Compound & Symmetry & Theory & Remark & Bulk modulus B [GPa] & measured \\
\hline
Bi2TeSe2 & Cm & rVV10 & - & 34 & - \\
CoPdNi2 & I-4m2 & DFT (PBEsol) & - & 221 & - \\
ZrNb$_2$CrC$_4$ & R3m, No. 160 & PET-OMat-S (machine-learned potential) & - & 248 & - \\
YCuZn & P-62m & PET-MAD-S 1.6 (machine-learned potential) & - & 75 & - \\
V$_4$W$_3$Cr & P4/mmm, No. 123 & SevenNet-l3i5 (machine-learned potential) & - & 253 & - \\
Sc$_6$Ru$_5$Ag & Immm, No. 71 & DFT (PBEsol) & - & 145 & - \\
FeCoPtNi & I-4m2 & PET-OMat-S (machine-learned potential) & - & 136 & - \\
NbVIr$_6$ & P-6m2, No. 187 & DFT (PBEsol) & - & 349 & - \\
Hf$_6$MnVN$_2$ & Amm2, No. 38 & r2SCAN meta-GGA & - & 147 & - \\
Mn3Fe3Co & R3m & MEAM (force field) & not the ground state & 162 & - \\
Hf$_3$FeRh$_2$ & P4/mmm, No. 123 & PET-OMat-S (machine-learned potential) & - & 173 & - \\
MgAgO$_2$ & Cmmm, No. 65 & DFT (PBEsol) & - & 135 & - \\
ZrNiSi & Imm2, No. 44 & DFT (PBEsol) & - & 169 & - \\
Sc$_2$BiS & R-3m, No. 166 & MACE-MPA-0 (machine-learned potential) & - & 76 & - \\
Ta$_5$Nb$_3$C$_4$ & Cm, No. 8 & MACE-MPA-0 (machine-learned potential) & - & 271 & - \\
Cs4K4TeSe3 & I4mm & DFT (PBEsol) & - & 15 & - \\
Pb4SSeTe2 & Cm & DFT (PBEsol) & - & 49 & - \\
BaCaAsP & P3m1, No. 156 & DFT (PBEsol) & - & 45 & - \\
GeCr2VS6 & R3 & MACE-MPA-0 (machine-learned potential) & - & 71 & - \\
Ti$_6$In$_2$N & P-3m1, No. 164 & PET-OMat-S (machine-learned potential) & doubtful: the cell is unstable against strain in DFT & 115 & - \\
Al$_2$SbP & P-4m2, No. 115 & DFT (PBEsol) & - & 67 & - \\
Ti$_3$MnFe$_2$ & P4/mmm, No. 123 & DFT (PBEsol) & - & 202 & - \\
SrTe & P63/mmc & r2SCAN meta-GGA & - & 35 & SrTe (Fm-3m): bulk modulus 40 GPa (powder, high-pressure X-ray diffraction) \\
ZrAuAl$_2$ & Cmcm, No. 63 & PET-OMat-S (machine-learned potential) & - & 118 & - \\